Cd2P2O7 in C2/m; rev-vdW-DF2+U; hole mass (harmonic mean over directions) 1.496 m_e
Rb₃AlH₆ in Fm-3m, no. 225; DFT (r2SCAN); calculated smallest direct gap 3.613 eV
HfZrMn₄ in F-43m, no. 216; DFT (PBEsol); lowest optical phonon at the zone centre (negative if imaginary) 132.9 cm⁻¹
WV₂C₃ in Cm, no. 8; DFT (r2SCAN) (remark: doubtful); electron-phonon coupling constant λ 1.282; electrons' mean free path at 300 K 1.212 nm
Pb₂Sn₂SeS₂Te in Pmmm, no. 47; hybrid DFT (HSE06); volume 28.3 Å³/atom
HfTiGe₂O₈ in Cmmm, no. 65; r2SCAN0; calculated smallest direct gap 4.219 eV
Au₄Cu₂Ga in I4/mmm, no. 139; DFT (PBEsol); lowest optical phonon at the zone centre (negative if imaginary) -38.45 cm⁻¹
MgSnBr₆ in R-3, no. 148, (0001) plane strained biaxially by +1.5%; SevenNet-0 (machine-learned potential); energy relative to the unstrained cell 1.275 meV/atom; mean in-plane stress, positive in tension 0.415 GPa
C49 hafnium disilicide, under 16 GPa pressure; AM05; volume 14.3 Å³/atom; vs measured: HfSi2 (Cmcm) at ambient pressure: volume = 16.23 Å³/atom (diffraction)
AgTl₄AlSe₈ in P-42m, no. 111; SevenNet-l3i5 (machine-learned potential); energy of formation -0.29 eV/atom
Ti6Al2C in P-62m; HSE12s; calculated band gap 0.00 eV
TiBiS₂ in P-6m2, no. 187, shear strain of +5.4% between the [11-20] and [0001] directions; DFT-LDA; lowest optical phonon at the zone centre (negative if imaginary) 42.25 cm⁻¹
VPt3 in Pm-3m, +3% uniaxial strain along [001]; HISS; net moment 0.30 μB/atom; vs measured: unstrained VPt3 (Cu3Au type, Pm-3m): saturation moment per atom = 0.0253 μB (atomically ordered)
Nb₂MoPt in Fm-3m, no. 225; PBEsol+DMFT; largest lasting moment of a d shell in the paramagnet 0.130 μB; largest instantaneous moment of a d shell 1.735 μB; mass enhancement of the quasiparticles 1.095
Au₂Br₃Cl in Pm, no. 6; rVV10 (remark: without LO-TO splitting); top optical phonon 214 cm-1
YTi₂TaO₈ in I-4m2, no. 119; hybrid DFT (HSE06); calculated band gap 4.31 eV